Calculated properties

Q: What does GGA-PBEsol give for MnVSi2 [P21] (-2.4% uniaxial strain along [010])?
A: The V/N is 11.9 A^3/atom.

Task: estimate the GGA-PBEsol result for magnesium zinc oxide (MgZn2O3) [R3, no. 146].
Answer: V/N 11.9 A^3/atom

Task: estimate the SCAN result for scandium gallium aluminum nitride (ScGaAl6N8) [C2/m, no. 12].
Answer: V/N 8.8 A^3/atom

Task: estimate the GGA-PBE result for Sn2GeP4 [P21/m].
Answer: V/N 28.2 A^3/atom

Task: estimate the r2SCAN meta-GGA result for TaNb3C2N2 [Pmm2, no. 25].
Answer: V/N 11.2 A^3/atom

Q: What does DFT-LDA give for molybdenum monoarsenide [P63/mmc, no. 194]?
A: The V/N is 15.6 A^3/atom.

Q: What does LAK give for zinc-blende aluminum nitride?
A: The V/N is 10.5 A^3/atom.
In the lab, AlN (P63mc) shows a volume of 10.43 Å³/atom (diffraction).

Task: estimate the PBE+U result for potassium cobalt oxide (K6CoO4) [P63mc, no. 186].
Answer: V/N 19.3 A^3/atom

Q: What does PET-OMAD-S (machine-learned potential) give for CuBiTe2 [R-3m] (at 3 GPa)?
A: The V/N is 24.5 A^3/atom.

Q: What does PET-OMAD-S (machine-learned potential) give for indium aluminum antimonide (In4AlSb5) [Imm2, no. 44] (under 0.5 GPa)?
A: The V/N is 33.0 A^3/atom.

Task: estimate the GGA-PBE result for lithium tantalum vanadium oxide (Li2TaVO6) [P4/m, no. 83].
Answer: V/N 10.7 A^3/atom

Task: estimate the GFN1-xTB (tight binding) result for In2PAs [P3m1, no. 156] ((0001) biaxial strain, ε = +3%).
Answer: V/N 28.2 A^3/atom

Task: estimate the GGA-PBEsol result for sodium lithium sulfide (NaLiS2) [P63/mmc, no. 194] (uniaxial strain ∥ [1-100]: +0.8%).
Answer: V/N 19.1 A^3/atom

Task: estimate the PET-OMat-S (machine-learned potential) result for W3SO12 [P4mm] (at 4 GPa).
Answer: V/N 13.2 A^3/atom

Task: estimate the PET-OMat-S (machine-learned potential) result for Ge11C [P3m1, no. 156] ((0001) biaxial strain, ε = -0.8%).
Answer: V/N 21.7 A^3/atom

Q: What does r2SCAN meta-GGA give for lead tellurite [P21/m, no. 11] (uniaxial strain ∥ [010]: +1%)?
A: The V/N is 17.7 A^3/atom.
In the lab, unstrained PbTeO3 (C2/c) shows a volume of 17.46 Å³/atom (295 K, diffraction).

Q: What does SevenNet-0 (machine-learned potential) give for the Ag-Pt-Au compound AgPt3Au2 [C2, no. 5] ((001) biaxial strain, ε = -0.8%)?
A: The V/N is 16.7 A^3/atom.

Task: estimate the r2SCAN meta-GGA result for barium hydride fluoride [F-43m, no. 216].
Answer: V/N 20.4 A^3/atom

Task: estimate the GGA-PBEsol result for InGaBN3 [P3m1, no. 156].
Answer: V/N 10.8 A^3/atom

Task: estimate the r2SCAN meta-GGA result for Sn2Ge3Si3 [Pm, no. 6] ((001) biaxial strain, ε = +1.2%).
Answer: V/N 25.0 A^3/atom

Q: What does GGA-PBEsol give for gallium aluminum oxide (GaAl3O6) [R-3, no. 148] (12% unlike-species pairs, R-3 ordering)?
A: The V/N is 8.9 A^3/atom.

Q: What does rev-vdW-DF2 give for O [P3221]?
A: The V/N is 12.0 A^3/atom.

Task: estimate the DFT-LDA result for hafnium tantalum niobium silicide (HfTa2NbSi4) [Pmm2, no. 25].
Answer: V/N 15.8 A^3/atom

Task: estimate the PET-OMat-S (machine-learned potential) result for titanium molybdenum carbide (TiMoC) [P3m1, no. 156] ((10-10) biaxial strain, ε = -1.2%).
Answer: V/N 12.5 A^3/atom

Q: What does GFN1-xTB (tight binding) give for nickel molybdenum silicide (Ni6MoSi6) [P6/mmm, no. 191]?
A: The V/N is 13.6 A^3/atom.

Task: estimate the GGA-PBE result for LaTaP2I2 [R-3m, no. 166].
Answer: V/N 26.0 A^3/atom

Task: estimate the PET-MAD-S 1.6 (machine-learned potential) result for WRe3S4Te4 [R3m].
Answer: V/N 21.5 A^3/atom

Task: estimate the PET-OMat-S (machine-learned potential) result for manganese cobalt nickel boride (MnCo2NiB2) [Cm, no. 8].
Answer: V/N 8.9 A^3/atom

Task: estimate the WC result for zinc gallium aluminum oxide (Zn2GaAl3O8) [R-3m, no. 166].
Answer: V/N 9.8 A^3/atom

Q: What does GGA-PBE give for magnesium zinc oxide (Mg3ZnO4) [R3m, no. 160]?
A: The V/N is 9.8 A^3/atom.

Q: What does GFN1-xTB (tight binding) give for Mo4Se7S [Cm] (remark: doubtful: it relaxed to a cell whose proportions differ from the given one's by over 8%)?
A: The V/N is 20.0 A^3/atom.

Q: What does r2SCAN meta-GGA give for NaCl-type magnesium selenide?
A: The V/N is 20.4 A^3/atom.